First-principles data

MACE-MPA-0 (machine-learned potential) gives neutral Te on the Sn site (site 1 of 2) in PbSn2HgTe4 in P2/m, monoclinic (32 atoms per supercell, pure elements as reference) a defect formation energy of 0.73 eV.
PET-MAD-S 1.6 (machine-learned potential) predicts that RbLiPbCl6 in P312, trigonal has an E_form of -1.48 eV per atom.
LDA predicts that Pb substituting for In (site 3 of 4) in In4Al3P3As4 in Cm (1 in 12) (remark: doubtful) has a total magnetic moment per cell of 0.001 μB and a highest spin magnetic moment among all atomic sites of 0.000 μB.
GGA-PBEsol predicts that YSc5P6 in C2/m, monoclinic has a DOS within ~0.4 eV of E_F of 0.146 states/eV per atom.
AM05 predicts that neutral Zr on the Pd site in ZrPdIn5 in P4/mmm, tetragonal (28-site supercell) has a DOS within ~0.4 eV of E_F of 0.494 states/eV per atom.
PET-MAD-S 1.6 (machine-learned potential) predicts that the YPtPdIn (110) surface in F-43m, cubic (7.1 Å slab) has a specific surface energy of 1.04 J/m2.
r²SCAN gives the FeB4 (010) surface in Pnnm, orthorhombic (7.9 Å slab) (remark: doubtful: it includes the strain energy of another functional's geometry) a specific surface energy of 3.70 J/m2.
HSE predicts that wurtzite InAs has a V/N of 28.5 Å^3/atom. Measurements on InAs (F-43m) find a volume of 27.79 Å³/atom (diffraction).
optB88-vdW predicts that a P-on-S substitution (site 1 of 2) in Ba2CaB2S6 in C2/m, monoclinic (1-in-18 replacement) (remark: doubtful) has a calculated largest spacing between adjacent energy levels near the Fermi level of 1.175 eV.
HSE gives the neutral Sb vacancy (next to 2 Al, 2 Ga and 4 Sb) in ordered Ga1.5Al0.5NSb in P1, triclinic (32 atoms per supercell, pure elements as reference) (remark: doubtful: it includes the strain energy of another functional's geometry) a defect formation energy of 0.88 eV.
r2SCAN+D3(BJ) predicts that the neutral N vacancy (site 1 of 3) in VS2N3Br2 in P-1, triclinic (32 atoms per supercell, pure elements as reference) has a defect formation energy of -0.41 eV.
r²SCAN gives Sc2SbSe in Pnma, orthorhombic an E_form of -1.51 eV per atom.
SevenNet-l3i5 (machine-learned potential) gives chalcopyrite CuInS2 an E_form of -0.49 eV per atom. Measurements on CuInS2 (I-42d) find a formation enthalpy of -221.7 kJ/mol.
SCAN+rVV10 predicts that a Co-on-Mg substitution in calcium titanate-type MgAl2O4 (1-in-6 replacement) has a total magnetic moment per cell of 3 μB and a highest spin magnetic moment among all atomic sites of 2.686 μB.
r2SCAN+SOC predicts that Sc2PSb in C2/m has a DOS within ~0.4 eV of E_F of 0.215 states/eV per atom.
AM05 predicts that a Se-on-S substitution in Pd3S4 in Fd-3m, cubic (1-in-32 replacement) (remark: doubtful: it includes the strain energy of another functional's geometry) has a substitution energy E_sub of 0.24 eV.
HSE predicts that the Ru2Ni3Al5 (100) surface in Cmmm, orthorhombic (4.1 Å slab) (remark: doubtful: it includes the strain energy of another functional's geometry) has a specific surface energy of 2.27 J/m2.
HSE gives the beta-NaGaO2 (010) surface (7.2 Å slab) a calculated E_g (direct) of 4.076 eV.
HSE predicts that the (010) surface of TiMo2NbC4 in C2/m (4.6 Å film) has a DOS within ~0.2 eV of E_F of 0.300 states/eV per atom.
r2SCAN0 gives a Mn-on-In substitution in β-InSe (1-in-16 replacement) a calculated largest spacing between adjacent energy levels near the Fermi level of 0.881 eV, a calculated highest occupied to lowest unoccupied eigenvalue gap of 0.745 eV, a total magnetic moment per cell of 4 μB and a highest spin magnetic moment among all atomic sites of 4.408 μB. In experiments on InSe (P63/mmc), the band gap is 1.34 eV (as the energy of the lowest free exciton, at 17 K, by optical absorption, on a single crystal).
vdW-DF-cx gives a K-on-La substitution in LaAuSi in P-6m2, hexagonal (1-in-8 replacement) (remark: doubtful: it includes the strain energy of another functional's geometry) a substitution energy E_sub of 2.47 eV.
MACE-MPA-0 (machine-learned potential) predicts that the NbNiSn (110) surface in F-43m, cubic (12.6 Å slab) has a specific surface energy of 1.66 J/m2.
GGA-PBEsol predicts that the (010) surface of In5AsSb4 in Cm (4.6 Å film) has a VBM depth below vacuum of 4.87 eV.
BLYP gives the InSb2Se (010) surface in P-1, triclinic (14.0 Å slab) (remark: doubtful: it includes the strain energy of another functional's geometry) a specific surface energy of -0.26 J/m2.
HSE gives Ba2Hf3O8 in C2/m an a of 12.53 angstrom, a length of lattice vector b of 6.534 angstrom and a c lattice constant of 5.495 angstrom.
r²SCAN gives Ti5C3P2 in R-3m, rhombohedral a DOS within ~0.4 eV of E_F of 0.397 states/eV per atom.
GGA-PBEsol predicts that the Ca2Cu3 (10-10) surface in P-3m1, trigonal (10.6 Å slab) has a specific surface energy of 1.10 J/m2.
GGA-PBEsol predicts that SrPt3 in R-3m, rhombohedral has a DOS within ~0.4 eV of E_F of 0.578 states/eV per atom.
GGA-PBEsol predicts that a (100) thin film of PdAg4Sn (~9 Å thick, indexed on the ordered crystal's axes) has an a of 4.264 angstrom, a length of lattice vector b of 5.564 angstrom, a ⟨d_NN⟩ of 2.739 angstrom and a separation of the outermost nuclei along the surface normal of 6.941 angstrom.
SevenNet-l3i5 (machine-learned potential) gives Zr8Ir3Rh3Co2 in Cm, monoclinic a V/N of 18.1 Å^3/atom.
GGA-PBEsol predicts that AlN in P42/mnm, tetragonal has a polycrystalline shear modulus in the Voigt-Reuss-Hill approximation of 96.88 GPa, a modulus of elasticity (Hill average) of 248.5 GPa, a stiffness matrix element C11 of 262.4 GPa, a stiffness matrix element C12 of 146.1 GPa, a stiffness matrix element C13 of 128.9 GPa and a stiffness matrix element C33 of 401.9 GPa. When AlN (P63mc) is measured, the shear modulus is 137 GPa (ceramic, 298 K, hot-pressed). When AlN (hexagonal, P63mc) is measured, the Young's modulus is 330 GPa.
HSE predicts that the MgAl2GeO6 (110) surface in C2/c, monoclinic (12.5 Å slab) has a calculated E_g (direct) of 3.599 eV.